First-principles data

MgSc₂N (magnesium scandium nitride) in P6₃/mmc, no. 194, +3% biaxial strain in the (0001) plane, other dimensions held by MS1 → computed band gap Eg 0.00 eV
ZrTiN₂ (zirconium titanium nitride) in Cm, no. 8 by SevenNet-0 (machine-learned potential) → energy per atom referenced to the C2 atomic arrangement -3.577 meV per atom
Mn₄NbPtC₂ (manganese niobium platinum carbide) in Immm, no. 71 by PBEsol → density 10.57 g/cm³, avg. NN distance rNN 2.115 angstrom, cell parameter a 2.703 angstrom, lattice parameter b 5.316 angstrom, c-axis lattice parameter 11.63 angstrom, average distance from the Nb site to its 2 nearest neighbors 2.370 angstrom
delafossite CuAlO2 in R-3m by LAK → atomic volume 10.2 Å³ per atom [measured: volume 10.04 Å³/atom (diffraction)]
HfPdSb (hafnium palladium antimonide) in P6̄2m, no. 189 by PET-OMat-S (machine-learned potential) → lowest q = 0 optical phonon frequency ν_opt (minus sign if imaginary) 45.06 cm⁻¹
C₂₂H₁₅I₂O₆P in P1, no. 1 by SevenNet-0+D3(BJ) (machine-learned potential) → enthalpy of formation -0.31 eV atom⁻¹
Sb₄N₆S in Pnnm, no. 58 by LAK → conduction-band effective mass 0.32 m₀
FeCaTeO₆ in P312, no. 149, spins up-up-down by LDA+U (remark: doubtful) → energy relative to the FM-initialized state 3.570 meV per Fe atom
Sc₃Ir₂Ag₃ intermetallic in P6̄2m, no. 189 by r2SCAN → density of electronic states g(E) within roughly 0.2 eV on either side of the Fermi level 0.434 states/eV per atom, shear modulus (VRH average) 45.52 GPa, Hill-averaged Young's modulus 120.5 GPa, elastic tensor component C11 182.5 GPa, elastic tensor component C12 91.71 GPa, elastic tensor component C13 81.66 GPa
tetragonal strontium zirconium oxide in I4/mcm, no. 140 by PBEsol (remark: doubtful) → hole effective mass (harmonic mean over directions) 2.710 m₀
SeBr₃ in Cm, no. 8, at 1 GPa by HSE06+D3 → longest Br bond length in the first coordination shell 2.714 angstrom, volume strain εV -10.79 %
Al₂Ga₃N₂Sb₃ in Cm, no. 8, on the lattice of Ga3Al2N2As3 by r2SCAN → avg. NN distance rNN 2.076 angstrom, average distance from the Sb site to its 4 nearest neighbors 2.512 angstrom